Calculated properties

compound	symmetry	system	method	remark	result	experiment
TiTa2C3	P-3m1	-	DFT (PBE)	-	mean atomic volume 10.9 Å³ per atom	-
PtNiSi	F-43m	-	DFT (r2SCAN)	doubtful: the cell is unstable against strain in DFT	C11 197.9 GPa; C12 187.9 GPa; C44 -28.32 GPa	-
PbGeCO	P3m1	same cell size and shape as PbSnCO	HSEsol	-	calculated electronic band gap 0.74 eV	-
Cu2AlGaS4	I-4	-2% (001) biaxial strain	DFT (PBE)	-	m_e* 0.18 m_e	-
ordered In0.5Al0.5N	P3m1	+3% uniaxial strain parallel to [0001]	DFT (PBEsol)	-	calculated electronic band gap 0.42 eV	In0.5Al0.5N (alloy, wurtzite, P63mc): optical gap 2.56 eV (film, sputtered on sapphire, degenerate n-type 10^20-10^21 cm-3, Burstein-Moss shifted)
CuAu-ordered Ga0.5Al0.5As	P-4m2	+1% uniaxial strain parallel to [001]	PBE+D3(BJ)	-	ΔE vs. the undeformed cell 0.546 meV atom⁻¹; axial stress under uniaxial loading (tensile positive) 0.761 GPa	-
KLuAlTaO6	P4mm	-	DFT (PBE)	doubtful	m_h* (harmonic average over directions) 1.832 m_e	-
Hg2GeSe4	I-4	+0.5% (100) biaxial strain	DFT (LDA)	-	mean atomic volume 25.3 Å³ per atom	unstrained Hg2GeSe4 (I-4): volume 25.93 Å³/atom (diffraction)
Li3Mg2Bi2	C2/m	-	DFT (PBEsol)	-	mean atomic volume 22.7 Å³ per atom	-
D024 HfPt3	P63/mmc	-	DFT (PBEsol)	-	E_form -1.10 eV atom⁻¹	formation enthalpy -513 kJ/mol (298 K)
Sc2O2Te	I4/mmm	-	MACE-MPA-0 (machine-learned potential)	without LO-TO splitting	top zone-centre optical mode 529 cm⁻¹	-
LiPdAl2	Fm-3m	-	PET-OMat-S (machine-learned potential)	-	mean atomic volume 14.2 Å³ per atom	volume 13.81 Å³/atom (diffraction)